monoclinic Al1 As2 Ga1 in Cc by RPBE → computed E_gap 1.09 eV
trigonal Cl1 Mn2 P1 in P3m1, spins ferromagnetic by revPBE → computed E_gap 0.00 eV
Li2HfO3 in C2/c by HSE06 → computed E_gap 6.04 eV
tetragonal As3 Ga4 P1 in I-42m, -4.5% biaxial strain in the (001) plane by HSE06@PBE → computed E_gap 1.45 eV [expt.: As3 Ga4 P1 (alloy, F-43m): band gap 1.72 eV (film, photoluminescence)]
orthorhombic As1 B8 N7 in Fmm2 by rev-vdW-DF2 → computed E_gap 1.78 eV
hexagonal tin dioxide in P6_222 by GW (G₀W₀@PBEsol) → computed E_gap 3.72 eV [expt.: SnO2 (P42/mnm): band gap 3.6 eV (bulk)]
Cs2MnS2 in Ibam by PBE0 (remark: not the ground state) → computed E_gap 3.71 eV
orthorhombic Ag1 Li1 P2 Y1 in Pmmm, -1% uniaxial strain along [010] by optB88-vdW → computed E_gap 0.00 eV
Si2CO6 in C222 by mBJ → computed E_gap 8.27 eV
cubic Ce1 Mg1 in Pm-3m, +2.4% uniaxial strain along [001] by GGA-PBE → computed E_gap 0.00 eV [expt.: unstrained Ce1 Mg1 (CsCl type, Pm-3m): band gap 0 eV (a metal, no gap)]
tetragonal Cr1 O6 W1 in P4/mmm, -2% biaxial strain in the (001) plane by GGA-PBE → computed E_gap 0.00 eV
Ta2O5 in I4/mmm, at 5 GPa by SCAN → computed E_gap 2.13 eV [expt.: Ta2O5 (phase not stated): band gap 4.0 eV (n-type)]